Formula & Space group & System & experimental value & Theory & Remark & Result \\
\hline
C$_{2}$Cl$_{4}$N$_{3}$Bi & Cmcm, #63 & - & - & r2SCAN+D4 & - & density of electronic states g(E) within roughly 0.4 eV on either side of the Fermi level 0.482 states/eV per atom \\
CoAg3Au2Sn8 & Pm & - & - & r2SCAN meta-GGA & - & density of electronic states g(E) within roughly 0.4 eV on either side of the Fermi level 0.419 states/eV per atom \\
Sn$_{2}$GeTeSe$_{3}$ & P1, #1 & 46% unlike-species pairs, P1 ordering & - & DFT-LDA & - & density of electronic states g(E) within roughly 0.4 eV on either side of the Fermi level 0.352 states/eV per atom \\
Fe2B & I4/mcm & spins parallel & Fe2B (tetragonal CuAl2-type, I4/mcm): ordered moment 1.9 μB (for Fe) & PBEsol+SOC & - & density of electronic states g(E) within roughly 0.4 eV on either side of the Fermi level 0.868 states/eV per atom; maximum local spin moment 1.708 μB; maximum absolute site-resolved orbital moment m$_{orb}$ 0.039 μB \\
V6MnCo & Cmmm & at 10 GPa & - & DFT (PBEsol) & - & density of electronic states g(E) within roughly 0.4 eV on either side of the Fermi level 0.806 states/eV per atom \\
Pd$_{8}$Zn$_{2}$Sb & C2/m, #12 & - & - & BEEF-vdW & - & density of electronic states g(E) within roughly 0.4 eV on either side of the Fermi level 0.449 states/eV per atom \\
Hg5Sn2S7 & C2/m & at 2 GPa & - & SCAN & - & density of electronic states g(E) within roughly 0.4 eV on either side of the Fermi level 0.237 states/eV per atom \\
Pd$_{2}$Au$_{5}$AgHg & P$\bar{1}$, #2 & 100% unlike-species pairs, P$\bar{1}$ ordering & - & r2SCAN meta-GGA & - & density of electronic states g(E) within roughly 0.4 eV on either side of the Fermi level 0.319 states/eV per atom; relative energy vs. Cm ordering -0.042 meV/atom \\
CoCd$_{2}$ & Fddd, #70 & - & - & r2SCAN meta-GGA & - & density of electronic states g(E) within roughly 0.4 eV on either side of the Fermi level 0.470 states/eV per atom; spin polarisation near the Fermi level -33.73 %; maximum local spin moment 1.676 μB \\
Ga$_{5}$Al$_{3}$NSb$_{7}$ & Pmm2, #25 & - & - & HSE06 hybrid DFT & - & density of electronic states g(E) within roughly 0.4 eV on either side of the Fermi level 0.072 states/eV per atom \\
NiO & Fm-3m & - & - & rVV10 & not the ground state; doubtful & density of electronic states g(E) within roughly 0.4 eV on either side of the Fermi level 0.478 states/eV per atom \\
Ti$_{6}$In$_{6}$P$_{2}$N & C2/m, #12 & - & - & DFT (PBEsol) & - & density of electronic states g(E) within roughly 0.4 eV on either side of the Fermi level 0.586 states/eV per atom \\
Ti$_{2}$Nb$_{6}$C$_{4}$AsP$_{3}$ & Cm, #8 & - & - & DFT-LDA & - & density of electronic states g(E) within roughly 0.4 eV on either side of the Fermi level 0.300 states/eV per atom \\
TaTiPt$_{10}$ & Pmmm, #47 & - & - & r2SCAN-L & - & density of electronic states g(E) within roughly 0.4 eV on either side of the Fermi level 0.740 states/eV per atom \\
LaCu$_{3}$O$_{4}$ & Pm$\bar{3}$n, #223 & - & - & r2SCAN+D3(BJ)-ATM & - & density of electronic states g(E) within roughly 0.4 eV on either side of the Fermi level 0.403 states/eV per atom \\
La$_{4}$GePTe$_{2}$ & Imma, #74 & 62% unlike-species pairs, Imma ordering & - & HSE06 hybrid DFT & - & density of electronic states g(E) within roughly 0.4 eV on either side of the Fermi level 0.298 states/eV per atom \\
Ni$_{4}$AgSe$_{8}$ & F$\bar{4}$3m, #216 & +2.4% strain applied along the [111] axis & - & r2SCAN+rVV10 & - & density of electronic states g(E) within roughly 0.4 eV on either side of the Fermi level 0.546 states/eV per atom; elastic strain energy 2.241 meV/atom; uniaxial normal stress (compression negative) 1.579 GPa \\
Ta$_{3}$Nb$_{2}$CrC$_{6}$ & P3m1, #156 & - & - & SCAN+rVV10 & - & density of electronic states g(E) within roughly 0.4 eV on either side of the Fermi level 0.298 states/eV per atom; spin polarisation near the Fermi level -4.76 %; maximum local spin moment 2.457 μB \\
TaCu$_{6}$Al$_{5}$ & Cmmm, #65 & (001) in-plane biaxial strain of +0.8% & - & mBEEF & - & density of electronic states g(E) within roughly 0.4 eV on either side of the Fermi level 0.387 states/eV per atom \\
Pd3Ni4 & Imm2 & no spin & - & HISS & - & density of electronic states g(E) within roughly 0.4 eV on either side of the Fermi level 0.655 states/eV per atom \\
CoPd$_{2}$ & Cmcm, #63 & ↑↑↓↓ spin order & - & HSE06 hybrid DFT & - & density of electronic states g(E) within roughly 0.4 eV on either side of the Fermi level 0.314 states/eV per atom; spin polarisation near the Fermi level -2.26 %; maximum local spin moment 2.528 μB; energy relative to the state initialized with parallel spins 48.13 meV per Co atom \\
BaZnIn & P63/mmc & - & - & DFT (PBEsol) & - & density of electronic states g(E) within roughly 0.4 eV on either side of the Fermi level 0.592 states/eV per atom; structural energy difference relative to the C2/m form 27.84 meV/atom \\
Hf2ZrSnTe6S2 & P2/m & - & - & TM & - & density of electronic states g(E) within roughly 0.4 eV on either side of the Fermi level 0.281 states/eV per atom \\
Sc$_{4}$GeSe$_{3}$ & Cmmm, #65 & - & - & DFT (PBEsol) & - & density of electronic states g(E) within roughly 0.4 eV on either side of the Fermi level 0.413 states/eV per atom; relative energy vs. I4/mmm ordering 6.455 meV/atom \\